{"compound": "orthorhombic Rh5Ta3", "space_group": "Cmmm", "system": "(010) biaxial strain, ε = +2.4%", "method": "mBEEF", "electronic density of states near the Fermi level (within about 0.2 eV) [states/eV per atom]": 0.783}
{"compound": "tetragonal potassium manganese fluoride", "space_group": "I4/mcm", "system": "-1.5% uniaxial strain parallel to [001]", "method": "PET-OMat-S+D3(BJ) (machine-learned potential)", "remark": "not the ground state", "energy relative to the unstrained structure [meV per atom]": 1.013, "tension-positive uniaxial stress [GPa]": -1.472}
{"compound": "trigonal Ag3C6CdKN6", "space_group": "P312", "method": "WC", "remark": "doubtful: it includes the strain energy of another functional's geometry", "enthalpy of formation [eV per atom]": 0.33}
{"compound": "monoclinic chromium monosilicide", "space_group": "P21/c", "method": "M06-SX", "electronic density of states near the Fermi level (within about 0.2 eV) [states/eV per atom]": 0.162}
{"compound": "ZnIn4P4Se", "space_group": "R3m", "system": "+2.4% biaxial strain in the (0001) plane", "method": "HSE06", "remark": "doubtful: the k-mesh, or the interpolation on it, may be too coarse", "calculated lowest direct bandgap [eV]": 1.175}
{"compound": "tetragonal CoNi2PtSi4", "space_group": "I4mm", "system": "(001) biaxial strain, ε = -1.2%", "method": "HSE06", "atomic volume [A^3/atom]": 11.8}
{"compound": "tetragonal AgAs2In3S2", "space_group": "P-4m2", "method": "PBEsol", "lowest ω_opt(Γ) (< 0 if imaginary) [cm⁻¹]": 35.88}
{"compound": "Ga3Al5N7As", "space_group": "P3m1", "method": "PET-OMat-S (machine-learned potential)", "atomic volume [A^3/atom]": 12.5}
{"compound": "rhombohedral Hf6Zn7", "space_group": "R-3m", "method": "r²SCAN", "bulk modulus B0 [GPa]": 118}
{"compound": "hexagonal Ag6CaLa2", "space_group": "P6/mmm", "system": "-0.8% uniaxial strain parallel to [11-20]", "method": "r²SCAN", "atomic volume [A^3/atom]": 24.5}
{"compound": "LiLu2NbO6", "space_group": "P21/c", "system": "+1.6% biaxial strain in the (010) plane, other dimensions held", "method": "PBEsol", "remark": "doubtful", "directionally averaged hole effective mass (harmonic mean) [mₑ]": 2.242}
{"compound": "rhombohedral Ta3Ti5", "space_group": "R32", "method": "MACE-MPA-0 (machine-learned potential)", "remark": "without LO-TO splitting", "ω_max(Γ) [cm⁻¹]": 229}
{"compound": "trigonal silver fulminate (AgCNO)", "method": "r2SCAN+D3(BJ)", "atomic volume [A^3/atom]": 16.0, "measured": "volume = 16.27 Å³/atom (diffraction)"}
{"compound": "tetragonal GeO4Ti", "space_group": "I41/amd", "system": "at the lattice parameters of ZrGeO4", "method": "PBEsol", "bulk modulus B0 [GPa]": 106}
{"compound": "rhombohedral Mn2Na2NiO6", "space_group": "R3", "method": "HSE06", "remark": "doubtful", "electron effective mass m* [mₑ]": 5.55}
{"compound": "tetragonal Fe5GeTa4", "space_group": "P4/mmm", "system": "at the lattice parameters of V4Fe5Ge", "method": "LDA", "electronic density of states near the Fermi level (within about 0.2 eV) [states/eV per atom]": 0.828, "spin polarisation in the vicinity of the Fermi level [%]": 45.71, "largest atomic spin magnetic moment [μB]": 0.872}